First-principles data

Q: What does DFT-LDA give for LiBiSeTe (space group Pmn2_1, no. 31)?
A: The calculated minimum direct band gap is 0.995 eV.

Q: What does r2SCAN+rVV10 give for a free-standing 2D crystal of PdTiMoS6 (space group Cm, no. 8) (1 monolayer)?
A: The cleaving energy is 0.42 J m-2.

Task: estimate the DFT (r2SCAN) result for a (010)-oriented surface of GeSi3 (space group Pmc2_1, no. 26) (H-passivated thin film, t = 20.1 Å).
Answer: valence band maximum below the vacuum level 4.46 eV

Q: What does HSE06@PBE give for a (11-20)-oriented surface of InGaN2 (space group P3m1, no. 156) (8.4 Å thick)?
A: The calculated minimum direct band gap is 1.697 eV.
In the lab, In0.5Ga0.5N (alloy, wurtzite, P63mc) shows a band gap of 1.75 eV (film, 295 K, optical absorption).

Q: What does MS2 give for Sn substituting for Al in wurtzite aluminium nitride (1 in every 18 substituted)?
A: The net spin magnetisation per cell is 0.926 Bohr magnetons and the highest spin magnetic moment among all atomic sites is 0.162 Bohr magnetons.

Q: What does DFT (r2SCAN) give for the (11-20) surface of InGaAlP3 (space group P3m1) (5.9 Å film)?
A: The electron affinity is 4.90 eV.

Q: What does rev-vdW-DF2 give for W4As4IBr3 (space group Pm, no. 6)?
A: The mean density of states in a window of roughly ±0.4 eV centred on EF is 0.474 states/eV per atom and the ΔE_mix vs. Pm WAsI and Pm WAsBr is 7.645 meV/atom.

Q: What does MACE-MPA-0+D3(BJ) (machine-learned potential) give for a (11-20)-oriented surface of InGaAlAs3 (space group P3m1, no. 156) (4.1 Å thick)?
A: The γ_surf is 0.70 J m-2.

Task: estimate the HSE06@PBE result for a neutral F vacancy in potassium tetrafluoroaurate(III) (KAuF4) (space group I4/mcm, no. 140) (24-atom host supercell).
Answer: calculated electronic gap between occupied and empty levels 2.546 eV, net spin magnetisation per cell 1 Bohr magnetons and highest spin magnetic moment among all atomic sites 0.512 Bohr magnetons

Q: What does DFT (PBEsol) give for the (100) surface of CsCuCl2Br (space group Cmcm) (14.5 Å film)?
A: The average nearest-neighbor distance is 2.645 angstrom, the film thickness t from the outermost nuclear positions is 14.00 angstrom and the closest atom–atom distance is 2.288 angstrom.

Task: estimate the DFT (PBE) result for Ga3AsP2 (space group Cmc2_1, no. 36) (remark: doubtful: it includes the strain energy of another functional's geometry).
Answer: ΔHf -0.38 eV/atom

Q: What does SevenNet-l3i5+D3(BJ) (machine-learned potential) give for Y2In2AlGa3O12 (space group R3, no. 146)?
A: The V/N is 11.6 Å3/atom.

Q: What does DFT (PBE) give for a neutral As antisite on the Sb site in Al6P3Sb2As (space group C2, no. 5) (36-atom host supercell)?
A: The mean outward relaxation of the nearest neighbours around the defect is -0.143 angstrom and the largest atomic shift in the host crystal is 0.151 angstrom.

Task: estimate the hybrid DFT (HSE06) result for a free-standing 2D crystal of AgBiPCl (with +1% equibiaxial strain applied in the sheet plane) (remark: doubtful).
Answer: valence band maximum below the vacuum level 4.26 eV

Q: What does DFT (r2SCAN) give for a (010)-oriented surface of Y2GaAlN4 (space group Cm, no. 8) (7.0 Å thick) (remark: doubtful: it includes the strain energy of another functional's geometry)?
A: The γ_surf is 0.86 J m-2.

Task: estimate the r2SCAN+D3(BJ) result for Sn3CGe2 (space group F222, no. 22).
Answer: mean density of states in a window of roughly ±0.4 eV centred on EF 0.132 states/eV per atom

Q: What does r2SCAN+D3(BJ) give for a neutral S antisite on the Hf site in HfSnSSe3 (space group P3m1, no. 156) (24-atom host supercell)?
A: The mean outward relaxation of the nearest neighbours around the defect is -0.083 angstrom and the largest atomic shift in the host crystal is 0.112 angstrom.

Task: estimate the DFT (PBEsol) result for a neutral Te antisite on the Ga site in a sheet of gallium monotelluride (GaTe) (Te-rich limit, 36-atom supercell).
Answer: formation energy E_f 1.51 eV

Task: estimate the DFT (r2SCAN) result for a (001)-oriented surface of Ti4VCN4 (space group Immm, no. 71) (7.4 Å thick).
Answer: calculated E_gap 0.00 eV

Task: estimate the DFT (PBEsol) result for Be3Te2S (space group Cc).
Answer: mean separation ⟨d⟩ between sulfur and its 4 closest neighbors 2.133 angstrom and mean separation ⟨d⟩ between tellurium and its 4 closest neighbors 2.422 angstrom

Task: estimate the DFT (PBEsol) result for the (110) surface of HfTiC2 (space group P4/mmm) (6.7 Å film).
Answer: average nearest-neighbor distance 2.181 angstrom, film thickness t from the outermost nuclear positions 4.552 angstrom and closest atom–atom distance 2.092 angstrom

Task: estimate the bond-order (force field) result for sphalerite-type cadmium(II) selenide.
Answer: incompressibility 52 GPa
In the lab, CdSe (P63mc) shows a bulk modulus of 53 GPa.

Task: estimate the HSE06@PBE result for Rb2Sn2O3 (space group R-3m).
Answer: calculated E_gap 1.48 eV

Q: What does DFT (PBE) give for a neutral Ba vacancy in barium zirconium oxide (BaZrO3) (space group I4/mcm, no. 140) (30-atom host supercell)?
A: The highest spin magnetic moment among all atomic sites is 0.119 Bohr magnetons.